r2SCAN+rVV10 run on MgNa2SiS4 [C2/c] finished: cell volume per atom = 21.6 Å3/atom
r2SCANh run on calcium metatantalate [P-31m] finished: cell volume per atom = 13.2 Å3/atom; vs observed: CaTa2O6 (Pnma): volume = 12.41 Å³/atom (diffraction)
r2SCAN run on Zr2CH2 [P-3m1] finished: shear modulus of elasticity = 116 GPa, elastic modulus = 286 GPa
Boltzmann equation in PET-MAD, on a structure that the potential relaxed and DFT didn't run on rubidium disilicate [P-6], temperature: 300 finished: phonon ⟨Γ/ω⟩ at 300 K (MLIP, BTE) = 10.59 %
HSE06 run on PtZnAg2O4 [P2/m] finished: cell volume per atom = 13.0 Å3/atom
r2SCAN run on Zn2Zr5 [I4/mmm] finished: net spin moment = 0.00 μB/atom
HSE06 run on Al4GaAs5 [P21], temperature: 300 finished: lattice thermal cond. κ_latt ∥ c (T = 300 K, HSE06, Boltzmann eq.) = 36.68 W m-1 K-1
r2SCAN+rVV10 run on CaSc4Se4I2 [P-3m1] finished: D_calc = 4.89 g/cm^3, decomposition energy ΔE_d (compound minus competing phases) = 60 meV per atom, E_coh per atom = 4.78 eV/atom, Fermi-level density of states = 0.38 per eV per atom
r2SCAN run on silver thiogallate [Pmc21], (130) surface finished: surface energy γ = 0.35 J/m^2
HSE06 run on chalcopyrite copper indium diselenide, temperature: 300 finished: κ_L along the highest-κ_L direction (BTE, HSE06, 300 K) = 7.21 W m-1 K-1, κ_L,avg (300 K, isotopically pure, BTE, HSE06) = 6.79 W m-1 K-1, four-phonon contribution to the total scattering rate of heat-carrying phonons at 300 K (HSE06) = 21 %, cutoff MFP giving half of the total lattice thermal conductivity at 300 K by the BTE with the HSE06 hybrid functional = 287.9 nm, aa component of the lattice thermal conductivity tensor at 300 K (phonon Boltzmann equation, DFT-HSE06) = 6.52 W m-1 K-1, bb component of the lattice thermal conductivity tensor at 300 K (BTE with HSE06 force constants) = 6.52 W m-1 K-1; vs observed: thermal conductivity = 3.7 W/(m K) (chalcopyrite, 300 K)
r2SCAN run on Al3Ni2La5 [Cmcm] finished: calculated band gap E_g = 0.00 eV
the Bethe-Salpeter equation (on r2SCAN's bands) run on B3N3H6 [P43212] finished: S_1 exciton binding energy (BSE) = 2.335 eV, energy separation from S_1 to the first bright excitonic state = 693 meV, energy of the first non-dark singlet exciton relative to the lowest singlet = 0.000 meV, first bright exciton's total oscillator strength = 0.13 per nm³, oscillator strength of the first bright exciton along its strongest polarization direction = 0.4 per nm³, singlet–triplet exchange splitting of the lowest exciton = 302.0 meV
HSE06 run on MgAl2S4 [Fd-3m] finished: calculated minimum direct energy gap = 3.54 eV; vs observed: MgAl2S4 (Pnma): optical gap = 4.33 eV (at 13 K, by optical absorption, on a single crystal)
r2SCAN+rVV10 run on Bi4Sb2O9 [Aem2] finished: net spin moment = 0.00 μB/atom
r2SCAN run on In3Ti5 [P63/mcm], (0001) surface finished: surface energy γ = 1.40 J/m^2
r2SCAN+rVV10 run on HgCs2GeTe4 [C2/c] finished: K_0 = 17 GPa
phonons alone in r2SCAN, at 300 K run on MgScB4 [P6/mmm], spin-orbit: if heavy finished: phonon contribution to the electrical resistivity at 300 K at the r2SCAN level, with any spin-orbit coupling (SOC) correction included = 10.95 micro-ohm cm, electron MFP at 300 K (r²SCAN, incl. SOC correction if any) = 16.2 nm
HSE06 run on pyrochlore Pt2Sm2O7 (remark: 4f levels left out) finished: calculated band gap E_g = 2.86 eV
Boltzmann equation in PET-MAD, on a structure that the potential relaxed and DFT didn't run on YGeAsO6 [P312], temperature: 300 finished: relative coherence contribution to the lattice thermal conductivity at 300 K (BTE, machine-learned potential) = 1.86 %, MLIP-BTE ratio of four-phonon to total scattering for heat-conducting modes at T = 300 K = 2.5 %, Λ_50 at 300 K (phonon BTE, MLIP) = 44.7 nm, phonon thermal conductivity along a at 300 K from the BTE with MLIP force constants = 16.86 W m-1 K-1, lattice contribution to the thermal conductivity along b at 300 K (Boltzmann transport, ML interatomic potential) = 16.86 W m-1 K-1, c-axis κ_lat at 300 K from Boltzmann transport with a machine-learned force field = 12.59 W m-1 K-1
r2SCAN+U run on V3HfO8 [Pca21] finished: D_calc = 6.23 g/cm^3, decomposition energy ΔE_d (compound minus competing phases) = 16 meV per atom
r2SCAN run on germania [Pbcn], (100) surface finished: surface energy γ = 1.34 J/m^2
r2SCAN run on Pt2Au4Ga [I4/mmm] finished: D_calc = 18.09 g/cm^3, decomposition energy ΔE_d (compound minus competing phases) = 26 meV per atom, E_coh per atom = 4.18 eV/atom, Fermi-level density of states = 0.25 per eV per atom
r2SCAN run on Pd12P2H5 [Pmm2] finished: D_calc = 10.01 g/cm^3, decomposition energy ΔE_d (compound minus competing phases) = 25 meV per atom, Fermi-level density of states = 0.31 per eV per atom
r2SCAN run on Sr2Ir3O8 [C2/m] finished: calculated band gap E_g = 0.23 eV